Computed values

MACE-MPA-0 (machine-learned potential) gives In4Al2NP5 (Pm) (remark: without LO-TO splitting) a highest zone-center phonon of 452 cm-1. PET-MAD-S 1.6 (machine-learned potential) predicts that the Ta-Ir-Cu compound TaIr2Cu (I4/mmm) (under biaxial strain of +1.6% in the (001) plane) (remark: without LO-TO splitting) has a highest zone-center phonon of 184 cm-1. HSE06+BSE predicts that BFCl2 (Cmcm) (at 3 GPa) has a binding energy of the lowest direct exciton of 2.728 eV, an energy of the lowest bright exciton of 5.096 eV and a refractive index at 589 nm with excitons of 1.746. PBEsol predicts that Ba2LuPO6 (Fm-3m) (under biaxial strain of +1.6% in the (001) plane) has a lowest optical phonon at the zone centre (negative if imaginary) of 129.0 cm⁻¹, a mean electronic relative permittivity of 4.538, a long-wavelength refractive index (mean over directions) of 2.130 and a birefringence (extraordinary less ordinary index) of -0.003. r2SCAN+D4 gives PoAlGaO4 (I-4m2) a volume of 18.8 Å³/atom. In experiments on Ti3Hg (Pm-3n), the volume is 17.44 Å³/atom (diffraction). SevenNet-0 (machine-learned potential) gives Cr3Si-type Ti3Hg a volume of 17.5 Å³/atom. MACE-MPA-0 (machine-learned potential) gives the lanthanum nickel platinum silicide La4NiPt3Si4 (C2) a bulk modulus of 84 GPa. AM05 gives Cs2SnCl5I (I4mm) a hole mass (harmonic mean over directions) of 1.138 m_e. HSE06+BSE predicts that CaC2N2Se2 (C2/c) (uniaxial strain ∥ [010]: +3.6%, transverse dimensions constant) has a binding energy of the lowest direct exciton of 1.069 eV and a refractive index at 589 nm with excitons of 2.165. optB88-vdW predicts that ordered Hg0.5Zn0.5S (Pna21) (under biaxial strain of +2% in the (001) plane) has an energy relative to the unstrained cell of 5.916 meV/atom and a mean in-plane stress, positive in tension of 1.990 GPa. HSE06 gives the lanthanum copper germanide La3CuGe3 (Imm2) a volume of 25.0 Å³/atom. As measured, ScSi2 (P6/mmm) has a volume of 15.02 Å³/atom (diffraction). PET-OMAD-S (machine-learned potential) predicts that ScSi2 (Cmcm) has a volume of 16.2 Å³/atom.